Calculated properties

With PET-OMAD-S (machine-learned potential), we obtain for CsSbF6 (R-3) a V/N of 18.9 Å^3/atom. As measured, it has a volume of 18.62 Å³/atom (diffraction).
With PET-MAD-S 1.6 (machine-learned potential), we obtain for iridium(IV) selenide (#12) a V/N of 19.6 Å^3/atom. As measured, IrSe2 (Pnma) has a volume of 19.35 Å³/atom (diffraction).
Calculations on BiSbS₃ (#12) with LDA yield a V/N of 23.1 Å^3/atom.
With PET-OMat-S (machine-learned potential), we obtain for AlGaMnCr₃ (#99) a V/N of 12.4 Å^3/atom.
Calculations on VGeSi (#22) with MACE-MPA-0 (machine-learned potential) yield a V/N of 13.6 Å^3/atom.
With SevenNet-l3i5 (machine-learned potential), we obtain for Pd2Ni3 (C2/m) a V/N of 12.8 Å^3/atom.
Calculations on Ga₅BAs₆ (#157) with PBEsol yield a V/N of 21.1 Å^3/atom.
With LDA, we obtain for copper vanadium selenide (#215) a V/N of 20.1 Å^3/atom.
Calculations on fcc calcium metal (#225) with SCAN yield a V/N of 42.6 Å^3/atom. Measurements on it find a volume of 43.34 Å³/atom (diffraction).
With PBE, we obtain for PtNiCo₂Si₈ (#10) a V/N of 13.8 Å^3/atom.
With PBEsol+D3(BJ), we obtain for CdCl2 (R-3m) a V/N of 23.5 Å^3/atom. In experiments on it, the volume is 24.94 Å³/atom (diffraction).
Calculations on InAl₄As₃Sb₂ (#8) with PBEsol yield a V/N of 26.3 Å^3/atom.
With r²SCAN+D3(BJ), we obtain for 1T-SnSe2 (P-3m1) a V/N of 26.3 Å^3/atom. In the lab, it shows a volume of 25.74 Å³/atom (diffraction).
Calculations on Ca₄Te₃Se (#221) with PBEsol yield a V/N of 29.9 Å^3/atom.
Calculations on MoCrBiAgO₈ (#82) with PBE yield a V/N of 13.5 Å^3/atom.
Calculations on tetragonal zirconium(IV) oxide with PET-OMAD-S (machine-learned potential) yield a V/N of 11.1 Å^3/atom. As measured, ZrO2 (P42/nmc) has a volume of 11.16 Å³/atom (diffraction).
Calculations on LiPt6Cd (P4/mmm) with PBEsol yield a V/N of 14.9 Å^3/atom.
Calculations on HfSSe (#12) with PBE+D3(BJ) yield a V/N of 23.0 Å^3/atom.
Calculations on zinc-blende cadmium(II) selenide with bond-order (force field) yield a V/N of 27.6 Å^3/atom. As measured, CdSe (P63mc) has a volume of 28.05 Å³/atom (diffraction).
Calculations on Fe2CoNiB2 (Cm) with PET-OMat-S (machine-learned potential) yield a V/N of 8.9 Å^3/atom.
Calculations on Sb4Se3Te3 (Cm) with CHGNet 0.3.0+D3(BJ) (machine-learned potential) (remark: doubtful: it relaxed to a cell whose proportions differ from the given one's by over 8%) yield a V/N of 28.8 Å^3/atom.
With PBE+D3(BJ), we obtain for TiHf₂Se₆ (#148) a V/N of 23.0 Å^3/atom.
Calculations on Ga₂AlIn₃N₆ (#157) with GFN1-xTB (tight binding) yield a V/N of 14.9 Å^3/atom.
Calculations on Sn₂NiFe (#191) with MACE-MPA-0 (machine-learned potential) yield a V/N of 17.7 Å^3/atom.